Calculated properties

formula  space group  system  experiment  theory  remark  result
Cd₄SiS₆  Cc  -  band gap = 2.75 eV (monoclinic)  r2SCAN+rVV10  -  calculated band gap 1.97 eV
Sc₄InN₃  P6₃/mmc  -  -  r2SCAN+rVV10  -  elongation of the crystal's equilibrium form 1.17; equilibrium crystal shape (ECS) flatness 1; largest {hkl} Wulff area fraction 44 %; weighted surface energy γ̄ (Wulff shape) 1.86 J/m²; energy of formation of a 5 nm nanocrystal -1.626 eV atom⁻¹; sphericity (Wulff construction) 0.93
2H-WSe₂  -  substitutional tantalum on the tungsten site  -  a hydrogen-like model (on r2SCAN+rVV10's band mass)  a hydrogen-like estimate  acceptor transition level relative to the valence band maximum 0.09 eV; distance of the deepest charge transition level from the closer band edge 0.09 eV
bcc Ag  -  no spin  Ag (Fm-3m): volume = 17.06 Å³/atom (diffraction)  r²SCAN  -  cell volume per atom 17.4 Å3/atom
CaV₅O₇  P2₁  -  -  r2SCAN+U  -  shear modulus G 88 GPa; Young's modulus E 227 GPa
Ba₇B₄S₁₃  C2/c  -  -  r²SCAN  -  shear modulus G 20 GPa; Young's modulus E 50 GPa
PbSe₂  P6₃mc  -  -  vdW-DF-cx  -  cell volume per atom 26.1 Å3/atom
Ti₃Cu₄Al₂  P3̄m1  -  -  r²SCAN  -  D_calc 5.99 g/cm^3; signed distance to the hull of all other phases (positive above) 27 meV/atom; cohesive energy Ec 4.38 eV atom⁻¹; electronic density of states at the Fermi level N(EF) 0.32 per eV per atom
HoBiS₃  Pnma  -  -  r2SCAN+rVV10  -  shear modulus G 34 GPa; Young's modulus E 85 GPa
Mn3FeSi4  R3  dilute Nb solute  -  r²SCAN  -  dissolution energy of niobium 0.31 eV; Nb solution enthalpy at saturation 1.71 eV; change in supercell volume due to one Nb atom 12.8 Å3
SrAcIn  P63/mmc  -  -  r²SCAN  -  B0 33 GPa
Cu2BeSnTe4  I-42m  (111) surface  -  r²SCAN  -  γ_surf 0.39 J/m²